{"formula": "Bi₂O₆TiZn", "sg": "P4mm, #99", "xc": "DFT-LDA", "volume per atom [Å^3/atom]": 12.9}
{"formula": "TiSn3Se8", "sg": "P-3m1", "case": "+2% uniaxial strain along [1-100]", "xc": "PBE+D3(BJ)", "strain energy [meV/atom]": 2.777, "uniaxial tensile stress (negative in compression) [GPa]": 1.826}
{"formula": "Al₃GaIn₂N₆", "sg": "Cm, #8", "xc": "DFT (PBEsol)", "formation energy per atom [eV/atom]": -0.83}
{"formula": "gray tin (Sn)", "xc": "GFN1-xTB (tight binding)", "volume per atom [Å^3/atom]": 34.4, "experiment": "volume 34.19 Å³/atom (diffraction)"}
{"formula": "Cu2Zn3O5", "sg": "Imm2", "xc": "SevenNet-l3i5 (machine-learned potential)", "wavenumber of the lowest-lying optical phonon at the Brillouin zone centre (negative if imaginary) [cm^-1]": 48.60}
{"formula": "NaCl-type AsIn", "xc": "r2SCAN meta-GGA", "a [Å]": 5.688, "density ρ [g/cm3]": 6.849, "avg. NN distance rNN [Å]": 2.844, "shortest center-to-vertex distance in the In coordination polyhedron [Å]": 2.844, "maximum distance from In to its first-shell neighbors [Å]": 2.844, "experiment": "AsIn (cubic, F-43m): density 5.667 g/cm³ (300 K)"}
{"formula": "HfAl2", "sg": "Fd-3m", "xc": "PET-OMat-S (machine-learned potential)", "volume per atom [Å^3/atom]": 17.3}
{"formula": "PbCdI4", "sg": "P3m1", "case": "+1.2% biaxial strain in the (0001) plane", "xc": "revPBE+D3(BJ)", "volume per atom [Å^3/atom]": 38.2}
{"formula": "CaCu₃O₁₂Ti₄", "sg": "Im-3, #204", "case": "biaxially strained by +1.5% in the (111) plane", "xc": "DFT (PBEsol)", "a [Å]": 7.413, "density ρ [g/cm3]": 5.009, "avg. NN distance rNN [Å]": 1.989, "shortest center-to-vertex distance in the Ca coordination polyhedron [Å]": 2.582, "maximum distance from Ca to its first-shell neighbors [Å]": 2.620, "lattice strain perpendicular to the (111) planes [%]": -1.291, "experiment": "unstrained CaCu3O12Ti4 (body-centred cubic CCTO structure, Im-3): a = 7.393 Å (ceramic, XRD)"}
{"formula": "MnNd₂O₄", "sg": "Fmmm, #69", "xc": "DFT (PBEsol)", "magnetization M [μB/atom]": 0.00}
{"formula": "AsCdIZn", "sg": "R3m, #160", "case": "biaxially strained by -3% in the (0001) plane", "xc": "HSE06 hybrid DFT", "calculated min. direct gap [eV]": 0.386}
{"formula": "Cr₂IP", "sg": "Pmn2₁, #31", "case": "uniaxial strain ε = +2% along [001]", "xc": "DFT-LDA", "DOS within ~0.2 eV of EF [states/eV per atom]": 0.664, "largest local spin magnetic moment μ_spin [μ_B]": 3.419}
{"formula": "Ag₃NbS₄", "sg": "P-43m, #215", "xc": "DFT (PBE)", "electron band mass [m0]": 1.33}
{"formula": "GeN₄Si₂Zn", "sg": "I-4, #82", "xc": "DFT-LDA", "formation energy per atom [eV/atom]": -0.75}
{"formula": "GaInTe₂", "sg": "P4/mmm, #123", "xc": "PET-MAD-S 1.6 (machine-learned potential)", "volume per atom [Å^3/atom]": 27.8}
{"formula": "safflorite (As₂Co)", "sg": "Pnnm, #58", "case": "uniaxial strain ε = +1% along [100]", "xc": "PET-OMAD-S (machine-learned potential)", "strain energy [meV/atom]": 0.750, "uniaxial tensile stress (negative in compression) [GPa]": 1.582}